formula  symmetry  case  functional  remark  result  observed
MnP-type NiSi  Pnma  Fe substituting for Ni, 25% Fe  PBE  -  density of states within about 0.4 eV of the Fermi level 0.316 states/eV per atom; spin polarisation near the Fermi level 4.33 %; net spin moment of the cell 0.498 μB; largest spin moment on one atom 0.577 μB  -
MnP2O6  P-31m  neutral O interstitial, 27-atom cell  PBE  -  net spin moment of the cell 15 μB; largest spin moment on one atom 4.910 μB  -
Pb2CdHg2Ni  R-3m, no. 166  -  MACE-MPA-0 (machine-learned potential)  -  lowest optical phonon at the zone centre (negative if imaginary) 32.73 cm⁻¹  -
6H-SiC  P63mc  Bi substituting for Si (site 1 of 3), 1 in 24  PBEsol  -  lattice constant a 3.110 Å; lattice constant c 15.26 Å; mean distance from the doped site to its 4 nearest neighbours 2.140 Å; change in volume per atom 2.576 %  -
In3AsSb2 (11-20)  P3m1, no. 156  6.8 Å thick  revPBE  -  electron affinity 4.2 eV  -
NiPtCo  -  (001) surface slab, film thickness ca. 13 Å, {0001} surface in the underlying hexagonal setting, Al substitution at the outermost Pt positions  PBE  -  net moment 0.7 μB/atom  -
MgZn3O4  Amm2  neutral Mg interstitial, 32-atom cell, from the pure elements  PBE+D3(BJ)  doubtful: it includes the strain energy of another functional's geometry  defect formation energy -0.2 eV  -
ordered Ta0.8Nb0.2N  P-6m2, no. 187  neutral antisite niobium on the tantalum sublattice (Nb_{Ta}) (site 2 of 2), 40 atoms/cell  r²SCAN  doubtful: the average over energy may be far from the value at the Fermi level itself, and can even change the other way  density of states within about 0.4 eV of the Fermi level 0.049 states/eV per atom  -
MnFePdSi  F-43m  -  PBEsol  -  density of states within about 0.4 eV of the Fermi level 0.494 states/eV per atom; spin polarisation near the Fermi level 40.67 %; largest spin moment on one atom 3.110 μB  -
ordered W0.25Mo0.75N  P-3m1, no. 164  neutral tungsten vacancy (V_{W}), 32 atoms/cell  PBEsol  -  density of states within about 0.4 eV of the Fermi level 0.379 states/eV per atom  -
HfTiZr2O8  C222  -  r²SCAN  -  lattice constant a 5.575 Å; lattice constant b 10.43 Å; lattice constant c 5.582 Å  -
ordered Ga0.5Al0.5B2N3  Cm, no. 8  neutral nitrogen vacancy (V_{N}) (site 6 of 6), 36 atoms/cell  r2SCAN+D3(BJ)-ATM  -  theoretical widest gap near the Fermi level 1.342 eV; theoretical gap between filled and empty levels 0.164 eV  -
InSc2Y2N5  I4mm, no. 107  -  PBEsol  -  lattice constant a 3.306 Å; lattice constant c 23.40 Å; density 5.876 g/cm³; mean distance to the nearest neighbour 2.262 Å; shortest distance between two atoms 2.180 Å  -
Fe2P-type Pt2Ge (10-10)  -  5.9 Å thick  PET-OMAD-S (machine-learned potential)  -  surface energy 1.6 J/m2  -
ordered In0.25Ga0.75Te0.25Se0.75  P3m1, no. 156  neutral antisite selenium on the gallium sublattice (Se_{Ga}) (site 2 of 3), +2% biaxial epitaxial strain on (0001) (ordered-phase indexing), 32-atom simulation cell  LDA  -  theoretical gap between filled and empty levels 0.000 eV  -
beta-GaSe  -  2D sheet, layer count 4  HSE06  -  ionization energy 5.7 eV  GaSe (P-6m2): ionisation energy = 5.4 eV (ultraviolet photoemission in ultrahigh vacuum)
BiSbSTe2  R3m, no. 160  2D sheet, layer count 2  PBE+D3  -  theoretical band gap 0.4 eV  -
tetragonal FeTe  P4/nmm  sheet, 3 layers  PBE+D3(BJ)  -  net moment 1.0 μB/atom  -
Pb3SSe2  Immm  neutral Se vacancy, 30-atom cell, from the pure elements  r²SCAN  doubtful: it includes the strain energy of another functional's geometry  defect formation energy 2.7 eV  -
HfSi2  Fddd  (100) surface, 5.1 Å film  PBE  -  mean distance to the nearest neighbour 2.523 Å; distance between the film's outermost nuclei 3.642 Å; shortest distance between two atoms 2.462 Å  -
SnLa2 (10-10)  P63/mmc, no. 194  19.7 Å thick  optB88-vdW  doubtful: it includes the strain energy of another functional's geometry  surface energy 1.0 J/m2  -
Pt6STe5 (010)  Cm, no. 8  17.5 Å thick  PBEsol  -  mean distance to the nearest neighbour 2.482 Å; distance between the film's outermost nuclei 16.82 Å; shortest distance between two atoms 2.281 Å  -
zinc-blende AlP  F-43m  (110) surface, 5.8 Å film  PBE  -  electron affinity 5.1 eV  -
Janus SnSSe  P3m1  sheet, 3 layers  HSE06@PBE  doubtful  electron affinity 4.8 eV  -
T2-MgAl2C2  P-3m1  neutral C-on-Al antisite, 30-atom cell, from the pure elements  PET-OMat-S (machine-learned potential)  -  defect formation energy 3.7 eV  -
HfZr2Ti2N5  Cm  neutral Ti vacancy (site 1 of 2), 30-atom cell  r²SCAN  -  mean outward shift of the defect site's first shell of neighbours 0.128 Å; largest shift of a host atom 0.165 Å  -
Cu2ZnGeTe4  I-42m  Ga substituting for Zn, 1 in 4  r²SCAN  -  lattice constant a 6.064 Å; lattice constant c 11.95 Å; mean distance from the doped site to its 4 nearest neighbours 2.663 Å; change in volume per atom 0.914 %  -
NiRuGe2  Pmn21, no. 31  -  PBE  doubtful  shear modulus (Hill average) 82.72 GPa; Young's modulus (Hill average) 212.1 GPa; Poisson's ratio (Hill average) 0.282; longitudinal speed of sound in a polycrystal 5.573 km/s; transverse speed of sound in a polycrystal 3.072 km/s; elastic Debye temperature 418.5 K  -
NiPdCoMn (110)  Pmm2, no. 25  8.5 Å thick  WC  -  work function 4.8 eV  -
wurtzite InN  -  -  PBE  -  lattice constant a 3.575 Å; lattice constant c 5.778 Å; density 6.691 g/cm³; mean distance to the nearest neighbour 2.179 Å; mean distance from In to its 4 nearest neighbours 2.182 Å  a = 3.545, c = 5.703 Å (wurtzite, 298 K), density = 6.88 g/cm³ (hexagonal, 298 K)
HfSSe  P3m1, no. 156  2D sheet, layer count 3  PBE+D3(BJ)  -  electron affinity 5.1 eV  -
AlHf  P4/mmm, no. 123  neutral interstitial hydrogen atom (H_{i}), 32 atoms/cell  PBE  -  density of states within about 0.4 eV of the Fermi level 0.685 states/eV per atom  -